Computed values

With GAM, we obtain for Ba2Pd2Ag (space group C2/m) a volume of 30.3 Å³ per atom.
With PBEsol, we obtain for MgHgSe2 (space group P-4m2) a volume of 27.5 Å³ per atom.
With MACE-MPA-0 (machine-learned potential), we obtain for Hf2Ta2CN3 (space group Cmmm) a volume of 11.5 Å³ per atom.
With PBEsol, we obtain for BaAuInGe2 (space group I4mm) a volume of 23.9 Å³ per atom.
Calculations on CdNiC2O6 (space group R-3) (-2% biaxial strain in the (0001) plane) with HSE06 yield a volume of 10.1 Å³ per atom.
Calculations on TiV2C2 (space group Immm) with LDA yield a volume of 10.7 Å³ per atom.
With PET-OMat-S (machine-learned potential), we obtain for MoAu3 (space group P63/mmc) a volume of 17.4 Å³ per atom.
Calculations on In3Al2GaP6 (space group C2/m) with MS-B86bl yield a volume of 18.6 Å³ per atom.
With PBEsol, we obtain for Ca2AuMg (space group P4/mmm) a volume of 25.4 Å³ per atom.
With vdW-DF-C09, we obtain for RbTlTe (space group R3m) a volume of 41.9 Å³ per atom.
With r2SCAN+D3(BJ)-ATM, we obtain for Rb3CuI2 (space group Immm) (under biaxial strain of +1.5% in the (001) plane) a volume of 48.4 Å³ per atom.
With OFR2, we obtain for TaNi2Cu (space group Pmmm) a volume of 12.4 Å³ per atom.
Calculations on TaAu3 (space group P4/mmm) with HSE06 yield a volume of 17.4 Å³ per atom.
Calculations on Ba2La2O2S3 (space group C2/m) with SevenNet-0 (machine-learned potential) yield a volume of 26.7 Å³ per atom.
Calculations on CdHfN2 (space group R-3m) with PBEsol yield a volume of 12.5 Å³ per atom.
Calculations on RuRhGa2 (space group P4/mmm) with r2SCAN yield a volume of 13.5 Å³ per atom.
Calculations on MgCd3Zn3Se7 (space group R3m) with PBEsol yield a volume of 25.3 Å³ per atom.
With HSE06, we obtain for ordered In0.75Al0.25P (space group R3m) a volume of 24.3 Å³ per atom.
Calculations on PbInN (space group P4/nmm) with r2SCAN+rVV10 yield a volume of 20.1 Å³ per atom.
Calculations on In2AlN3 (space group Pm) with r2SCAN yield a volume of 13.7 Å³ per atom.
With MS-B86bl, we obtain for CdPdAu6 (space group I4/mmm) (at a pressure of 4 GPa) a volume of 16.6 Å³ per atom.
With optB88-vdW, we obtain for Hf2ZrS4Te2 (space group P3m1) (at a pressure of 4 GPa) a volume of 22.9 Å³ per atom.
Calculations on ScMo5 (space group C2/m) (at a pressure of 6 GPa) with r2SCAN+D3(BJ) yield a volume of 15.6 Å³ per atom.
With PET-OMAD-S (machine-learned potential), we obtain for MgZnSSe (space group P-4m2) (under biaxial strain of +2% in the (001) plane) a volume of 22.8 Å³ per atom.
Calculations on Ga2O3 (space group Pbcn) (-0.5% biaxial strain in the (010) plane) with r2SCAN yield a volume of 9.3 Å³ per atom. Experimentally, unstrained Ga2O3 (C2/m) has a volume of 10.44 Å³/atom (273 K, diffraction).
With optB88-vdW, we obtain for Nb4Rh4SbP3 (space group P-43m) a volume of 17.8 Å³ per atom.
Calculations on TiPt2S2Se4 (space group P3m1) with LDA yield a volume of 19.1 Å³ per atom.
With r2SCAN, we obtain for BiAlO3 (space group P4mm) (at 20 GPa) a volume of 10.0 Å³ per atom.
With PBEsol+D3(BJ), we obtain for CNH6F (space group R3m) (under biaxial strain of +1.5% in the (0001) plane) a volume of 8.1 Å³ per atom.
Calculations on AlB4P3As2 (space group R3m) with LDA yield a volume of 13.8 Å³ per atom.
Calculations on VRuIrGa (space group F-43m) with HSE06 yield a volume of 13.5 Å³ per atom.
With PET-MAD-S 1.6 (machine-learned potential), we obtain for Ta2Al (space group P63/mmc) a volume of 17.1 Å³ per atom.